[r2SCAN+rVV10] C₁₄H₁₆Cl₂N₂O₆ [P-1, triclinic], P = 1.5 GPa: volume = 8.5 Å³/atom [experiment: C14H16Cl2N2O6 (P-1) at ambient pressure: volume = 9.91 Å³/atom (180 K, diffraction)]
[optB88-vdW] GaAs5 [Cc], at 4 GPa: volume = 21.8 Å³/atom
[vdW-DF3-opt2] TlHgSbBr6 [P312]: volume = 35.3 Å³/atom
[DFT (r2SCAN)] NbCo2Sb [Fm-3m]: volume = 14.7 Å³/atom
[hybrid DFT (HSE06)] In₂Al₄As₃P₃ [P3m1, trigonal]: volume = 23.3 Å³/atom
[MACE-MPA-0 (machine-learned potential)] PtCuGaAl [F-43m, cubic]: volume = 14.1 Å³/atom
[DFT (PBEsol)] Au₅Al₃ [Cmmm, orthorhombic]: volume = 16.2 Å³/atom
[SevenNet-l3i5 (machine-learned potential)] SrNbPSe₂ [P4/mmm, tetragonal]: volume = 25.8 Å³/atom
[PET-OMat-S (machine-learned potential)] paramontroseite vanadium dioxide, uniaxial [001] strain of +1% (remark: doubtful: it relaxed to a cell whose proportions differ from the given one's by over 8%): volume = 11.4 Å³/atom [experiment: unstrained VO2 (Pnma): volume = 11.21 Å³/atom (diffraction)]
[SevenNet-0 (machine-learned potential)] Y3Pd2Al [P4/mmm]: volume = 22.5 Å³/atom
[PET-OMAD-S (machine-learned potential)] In3GaS4Te2 [Cm]: volume = 28.4 Å³/atom
[optB88-vdW] 2H-niobium diselenide [P6₃/mmc, hexagonal]: volume = 23.0 Å³/atom [experiment: volume = 21.44 Å³/atom (diffraction)]
[DFT (r2SCAN)] In₅N₃As₂ [I4/mmm, tetragonal], P = 3 GPa: volume = 17.1 Å³/atom
[DFT (PBEsol)] Cu₃AsSe₄ [Pc, monoclinic]: volume = 20.3 Å³/atom
[DFT (PBEsol)] cesium uranate [I4/mmm, tetragonal], ε_biax = +1.5% in the (001) plane: volume = 20.6 Å³/atom
[r2SCAN+rVV10] Sn₂GeZnO₄ [Pm, monoclinic]: volume = 16.9 Å³/atom